Calculations on Li2 O4 Rb2 Sn1 (No. 12) with r2SCAN meta-GGA yield a density ρ of 4.99 g/cm³, an E_compound − E_competing phases of 18 meV per atom and a cohesive energy of 3.97 eV atom⁻¹.
Calculations on beta-Ca2SiO4 (P21/c) with HSE06 hybrid DFT yield a magnetic moment of 0.00 μB per atom.
Calculations on As2 Fe1 Li1 O7 (No. 5) with r²SCAN+U yield a calculated direct band gap of 3.17 eV.
Calculations on O3 Rb1 Se1 Tl1 (No. 147) with r2SCAN meta-GGA yield an average volume per atom of 21.1 Å^3/atom.
With r2SCAN meta-GGA, we obtain for Be1 Sc1 Si1 (No. 194) a density ρ of 3.01 g/cm³, an E_compound − E_competing phases of -32 meV per atom, a cohesive energy of 4.79 eV atom⁻¹ and a DOS at EF of 0.41 per eV per atom.
With HSE06 hybrid DFT, we obtain for Ge2 O6 Zr1 (No. 12) a magnetic moment of 0.00 μB per atom.
With r2SCAN meta-GGA, we obtain for a (101̄0)-oriented surface of Al3 Cu2 (No. 164) a WF of 4.51 eV.
Calculations on BaZnF4 (Cmc21) with r2SCAN meta-GGA yield a r2SCAN high-frequency relative permittivity of 2.41.
With r²SCAN+rVV10, we obtain for elpasolite Cs₂NaBiF₆ (No. 225) a magnetic moment of 0.00 μB per atom.
Calculations on Ca2 F6 Rb1 Tl1 (No. 225) with r²SCAN0 yield a formation enthalpy of -3.55 eV atom⁻¹.
Calculations on Fe1 Li1 S2 (No. 122) with r2SCAN meta-GGA yield a formation enthalpy of -0.95 eV atom⁻¹.
Calculations on Cs1 O6 Te1 V1 (No. 74) with r²SCAN+U yield a magnetic moment of 0.00 μB per atom.
With r2SCAN meta-GGA, we obtain for Ga1 Li1 O2 (No. 92) a calculated band-gap energy of 3.99 eV. Experiment gives Ga1 Li1 O2 (Pna21) a band gap of 5.2 eV.
With r2SCAN meta-GGA, we obtain for Mn3AsSe2 (Immm) (remark: the magnetic order is undecided) a maximum on-site magnetic moment of 4.28 μ_B, a volume magnetization μ0M of 0.00 T, an absolute value of the spin polarization at EF of 0.0 % and a magnetic energy difference ΔE = E_other − EFM (lowest-energy other order) of -4 meV per magnetic atom.
Calculations on CrB-type SrSi with DFT (PBE) yield an average volume per atom of 27.7 Å^3/atom. Measurements on it find a volume of 27.64 Å³/atom (diffraction).
With r²SCAN+U+rVV10, we obtain for Rb2LiFeCl6 (P4/mbm) a calculated direct band gap of 0.44 eV.
Calculations on Mg6 Ni1 O8 (No. 225) with r²SCAN+U yield a formation enthalpy of -2.63 eV atom⁻¹.
With G0W0@r²SCAN, we obtain for F4 K1 Sc1 (No. 38) (start: r²SCAN) a minimum direct gap from r²SCAN-based G₀W₀ of 11.03 eV and a lowest direct bandgap relative to the fundamental bandgap (one-shot GW from r2SCAN) of 0.12 eV.
Calculations on F4 Fe2 O1 (No. 10) with PBE+U yield a magnetic moment of 0.00 μB per atom.
With r²SCAN+rVV10, we obtain for Li1 Mn1 Sb1 (No. 129) a density ρ of 4.73 g/cm³, an E_compound − E_competing phases of 25 meV per atom and a cohesive energy of 3.10 eV atom⁻¹.
Calculations on B1 C5 Na1 (No. 6) with r2SCAN meta-GGA yield an incompressibility of 122 GPa.
With r2SCAN meta-GGA, we obtain for Sc5 Sn3 (No. 193) an average volume per atom of 23.4 Å^3/atom. In the lab, it shows a volume of 22.85 Å³/atom (diffraction).
With DFT (PBE), we obtain for orthorhombic BeSiN₂ (No. 33) an average volume per atom of 8.5 Å^3/atom. In the lab, it shows a volume of 8.36 Å³/atom (diffraction).
Calculations on dolomite-type BaTi(BO₃)₂ with r²SCAN+U yield a formation enthalpy of -3.10 eV atom⁻¹.